Computed values

Hg3Ta2O2F8 (space group P1)
functional: HSE06
calculated direct band gap: 2.25 eV

AlO4PmSr (space group No. 107)
functional: HSE06
remark: 4f levels left out
calculated direct band gap: 5.14 eV

barium trisulfide (space group No. 113)
functional: r²SCAN
calculated direct band gap: 1.79 eV
measured: BaS3 (P-421m): optical gap = 2.6 eV (give or take 0.1, at room temperature, from a Tauc plot of transmittance, on a polycrystalline film)

BeCl3Hg (space group No. 12)
functional: HSE06
calculated direct band gap: 4.20 eV

Bi3I9La2Te3 (space group No. 8)
functional: HSE06+D3
calculated direct band gap: 1.13 eV
density: 6.34 g cm⁻³
energy above the lowest-energy combination of other phases: 81 meV/atom

Br2ClI (space group No. 11)
functional: HSE06
calculated direct band gap: 2.31 eV

PS2SeSn (space group No. 7)
functional: HSE06
calculated direct band gap: 2.40 eV
calculated band gap in the presence of spin-orbit coupling: 2.18 eV

As2CaMg5Sb2 (space group No. 164)
functional: HSE06
calculated direct band gap: 1.33 eV

K6NaAuSe3 (space group P63mc)
functional: r²SCAN+rVV10
calculated direct band gap: 2.39 eV

C2O6PbSr (space group No. 8)
functional: HSE06
calculated direct band gap: 5.65 eV
calculated band gap in the presence of spin-orbit coupling: 4.96 eV

As3Cl2LiO4 (space group No. 4)
functional: HSE06
calculated direct band gap: 3.75 eV

thallium tin trichloride (space group No. 9)
functional: HSE06
calculated direct band gap: 3.33 eV
calculated band gap in the presence of spin-orbit coupling: 2.94 eV

I2KNaO6 (space group No. 14)
functional: r²SCAN
calculated direct band gap: 4.48 eV

ClMoSe3Ta (space group No. 156)
functional: HSE06
calculated direct band gap: 1.18 eV

PbIF (space group P4/nmm)
functional: rev-vdW-DF2
calculated direct band gap: 1.76 eV

AlS2Tl (space group No. 140)
functional: HSE06
calculated direct band gap: 1.30 eV